Sc₆Cd₅Si [Cmmm]
functional: HISS
calculated E_gap: 0.00 eV

NiGa2O4 [Imma], F substituting for O (next to 3 Ga and 1 Ni), 1 in 16
functional: N12
remark: not the ground state; doubtful: it includes the strain energy of another functional's geometry
substitution energy E_sub: 0.52 eV

La2Pt3NiSi4 [C222], As substituting for Si (site 2 of 3), 1 in 12
functional: HSE
mean density of states in a window of roughly ±0.4 eV centred on EF: 0.385 states/eV per atom

Cs₂MgCl₄ [I4/mmm]
functional: LDA
volume per atom: 28.8 Å³ per atom
expt.: Cs2MgCl4 (Pnma): volume = 34.72 Å³/atom (diffraction)

CuSO3 [C2/m]
functional: rVV10
max. atomic spin moment ms: 0.496 Bohr magnetons

Fr₂NaTlCl₆ [Fm-3m], Hg_Na, 1 out of 4
functional: HSE
substitution energy E_sub: 3.18 eV

Ag (311), 15.9-Å-thick slab
functional: r²SCAN
surface energy γ: 1.09 J/m²
expt.: Ag (Fm-3m): mean surface energy = 1.14 J/m²

TaIr [Pmma]
functional: vdW-DF3-opt2
mean density of states in a window of roughly ±0.4 eV centred on EF: 0.779 states/eV per atom

Mn₂GeSe₄ (101) [I-42m], 10.1-Å-thick slab
functional: r²SCAN
remark: not the ground state
magnetic moment: 1.43 μ_B/atom

Ca₅MnP₄ [Cm]
functional: HSE
remark: not the ground state
calculated E_gap: 1.52 eV

chalcopyrite CdSnAs₂
functional: HSE
calculated max. energy gap near EF: 0.345 eV
calculated HOMO-LUMO gap: 0.345 eV
expt.: band gap = 0.26 eV (chalcopyrite, 0 K)

TaPd2Cu [I4/mmm]
functional: EAM (force field)
remark: doubtful: it relaxed to a cell whose proportions differ from the given one's by over 8%
minimum optical phonon frequency ω_min at the Γ point (imaginary modes negative): 110.0 cm⁻¹

Mg3Sc3CuGe2 [P31m], Pb substituting for Ge, 1 in 6
functional: GGA-PBEsol
mean density of states in a window of roughly ±0.4 eV centred on EF: 0.499 states/eV per atom

ZrNbO₄ (001) [C2/m], 12.8-Å-thick slab
functional: r²SCAN
remark: doubtful: a missing or small moment may come from starting with too little spin, or none
workfunction: 2.32 eV

Cu₂CdSnS₂Se₂ [Fmm2], Te_Se, 1 out of 8
functional: GGA-PBEsol
substitution energy E_sub: 0.55 eV

Ba2MgPd4In3 [C222]
functional: r²SCAN
mean density of states in a window of roughly ±0.4 eV centred on EF: 0.505 states/eV per atom

ordered Ba₀.₂₅Sr₀.₇₅O [Cmmm], Pb_Ba, 1 out of 4
functional: HSE
remark: doubtful: it includes the strain energy of another functional's geometry
substitution energy E_sub: 3.14 eV

V₃Ru₂Ga₂ (10-11) [R-3m], 7.2-Å-thick slab
functional: GGA-PBEsol
mean density of states in a window of roughly ±0.2 eV centred on EF: 0.931 states/eV per atom

ZrSn₃Se₈ [P2/m]
functional: HSE06+D3(BJ)
calculated max. energy gap near EF: 0.736 eV
calculated HOMO-LUMO gap: 0.736 eV

CaNi₂P₂O₈ [R-3], Sr_Ca, 1 out of 4
functional: r²SCAN
lattice parameter a: 4.746 Å
lattice constant c: 21.48 Å
average distance from the dopant site to its 12 nearest neighbors: 2.826 Å
relative change in volume per atom: 1.420 %

URuB₄ [Cmmm]
functional: r²SCAN
mean density of states in a window of roughly ±0.4 eV centred on EF: 0.830 states/eV per atom

ZrSe₂I₂ [P-1]
functional: HSE06+D3
lattice parameter a: 7.306 Å
b lattice parameter: 7.345 Å
lattice constant c: 7.984 Å
crystallographic density Dx: 5.037 g/cm³
average nearest-neighbor distance ⟨dNN⟩: 2.650 Å
average nearest-neighbor distance around Zr (CN = 9): 2.931 Å

Ca5As4P4 [C2/m]
functional: v2-sregTM
calculated max. energy gap near EF: 1.123 eV
calculated HOMO-LUMO gap: 1.123 eV

Pd₆AuIn₈ (11-20) [R-3], 7.8-Å-thick slab
functional: PET-OMat-S (machine-learned potential)
surface energy γ: 0.90 J/m²